Ba2HgFeS4 (space group P4/mmm), -1% biaxial strain in the (110) plane
functional: DFT (PBEsol)
calculated band gap: 0.0 eV

w-boron monoarsenide
functional: GW (G₀W₀@PBEsol)
calculated band gap: 1.7 eV
experimental value: BAs (cubic, F-43m): band gap 1.81 eV

AgCu3Pd2Sn2 (space group R3m)
functional: DFT (PBEsol)
calculated band gap: 0.0 eV

VSi (space group Amm2), uniaxial strain ∥ [001]: -0.5%
functional: r2SCAN meta-GGA
calculated band gap: 0.0 eV

ordered ZnSe0.5Te0.5 (space group Pm), biaxial ε∥ = -0.75%, (001) plane
functional: HSE06@PBE
calculated band gap: 1.9 eV
experimental value: unstrained ZnSe0.5Te0.5 (alloy, F-43m): band gap 2.12 eV

AsSbSeTe2, sheet
functional: HSE06 hybrid DFT
calculated band gap: 1.0 eV

cubic SrSnO3 (space group Pm-3m)
functional: GW (G₀W₀@PBE)
calculated band gap: 2.4 eV
experimental value: SrSnO3 (perovskite, Pnma): optical gap 4.06 eV

mu-phase Ta7Fe6, +1.6% biaxial strain in (0001), no Poisson relaxation
functional: DFT (PBEsol)
calculated band gap: 0.0 eV

ordered In0.25Ga0.25Al0.5N (space group P-42m), uniaxial strain ∥ [001]: -0.8%
functional: HSE06@PBE
calculated band gap: 3.1 eV

SiC (space group P3m1)
functional: DFT-LDA
calculated band gap: 1.7 eV
experimental value: SiC (α, P63mc): band gap 3.1 eV (300 K)

NbMo3Se8 (space group Pmm2), -0.75% biaxial strain in the (001) plane
functional: GFN1-xTB (tight binding)
remark: doubtful: it relaxed to a cell whose proportions differ from the given one's by over 8%
calculated band gap: 0.0 eV

HfZr2CrF12 (space group R-3m), biaxial ε∥ = +1.2%, (0001) plane
functional: DFT (PBEsol)
calculated band gap: 0.0 eV

tetragonal tin(II) oxide, biaxial ε∥ = +2.4%, (001) plane
functional: PBEsol+D3
calculated band gap: 0.3 eV
experimental value: unstrained SnO (P4/nmm): band gap 0.7 eV

LuScTa2O8 (space group Cm), -3% uniaxial strain along [100]
functional: PW91
calculated band gap: 3.5 eV

ordered Ga0.875Al0.125Sb (space group Pmm2), biaxial ε∥ = -1.6%, (001) plane
functional: HSE06@PBE
calculated band gap: 0.9 eV

ordered Cd0.5Zn0.5O (space group P3m1), biaxial ε∥ = -0.75%, (10-10) plane
functional: PBEsol+U
remark: doubtful: so small a gap may close between the k-points
calculated band gap: 0.1 eV

marcasite-type osmium diphosphide, uniaxial ε_[010] = +1.6%, ε⊥ = 0
functional: r2SCAN meta-GGA
calculated band gap: 0.9 eV
experimental value: unstrained OsP2 (Pnnm): band gap 1.13 eV (powder, 298 K, diffuse reflectance)

Sb2Se2Te (space group R-3m), +3% biaxial strain in (0001), no Poisson relaxation
functional: PBE+D3
calculated band gap: 0.2 eV

cubic barium titanium oxide
functional: DFT (PBEsol)
calculated band gap: 1.8 eV
experimental value: band gap 3.41 eV (thermal gap from high-temperature equilibrium conductivity (above 600 C), conductivity minimum vs PO2)

SnO2 (space group C2), +1% biaxial strain in the (001) plane
functional: DFT (PBEsol)
calculated band gap: 2.3 eV
experimental value: unstrained SnO2 (rutile, P42/mnm): band gap 3.8 eV (powder, UV-vis-NIR diffuse reflectance)

ordered W0.75Mo0.25S0.5Se1.5 (space group Pm)
functional: GFN1-xTB (tight binding)
calculated band gap: 1.3 eV

ordered Ba0.5Sr0.5TiO3 (space group P4/mmm), biaxial ε∥ = +3%, (001) plane
functional: r2SCAN meta-GGA
calculated band gap: 2.0 eV
experimental value: Ba0.5Sr0.5TiO3 (alloy, Pm-3m): optical gap 3.2 eV (film, spin-coated at 8000 rpm on Si(100), annealed 850 C, reflectance Tauc plot)

Mn2Ta2O7 (space group Fd-3m)
functional: HSEsol
remark: not the ground state
calculated band gap: 2.9 eV

Ba4OBr6 (space group P63mc), -1.5% uniaxial strain along [0001]
functional: DFT (PBE)
calculated band gap: 4.2 eV

Ga5AlN6 (space group R3), uniaxial strain ∥ [0001]: -1%
functional: HSE06@PBE
calculated band gap: 3.6 eV

CoNiBr4, sheet, in-plane εxx = εyy = +1.5%
functional: DFT (PBE)
remark: doubtful
calculated band gap: 0.5 eV

ordered Mg0.5Cd0.25Zn0.25O (space group Pm)
functional: DFT (PBE)
calculated band gap: 1.1 eV

hexagonal boron nitride
functional: PBE0
calculated band gap: 5.5 eV
experimental value: band gap 6.0 eV (hexagonal (α-BN), approximate)

Rh2O3(III)-type indium sesquioxide, [100]–[001] shear strain: +1.5%
functional: PBE0
remark: doubtful: the step to a band edge, which was taken from another method's bands, may not hold here
calculated band gap: 3.3 eV
experimental value: unstrained In2O3 (cubic, Ia-3): band gap 2.8 eV (direct)

ordered In0.2Ga0.8P0.6As0.4 (space group R3m), biaxial ε∥ = +1%, (10-10) plane
functional: DFT (PBEsol)
calculated band gap: 0.5 eV

PbZrO3 (lead zirconium oxide) (space group Amm2), biaxial ε∥ = -1.6%, (010) plane
functional: HSE06@PBE
calculated band gap: 3.7 eV

ordered Mg0.75Zn0.25O (space group P3m1), biaxial ε∥ = +3%, (11-20) plane
functional: GW (G₀W₀@PBEsol)
calculated band gap: 3.8 eV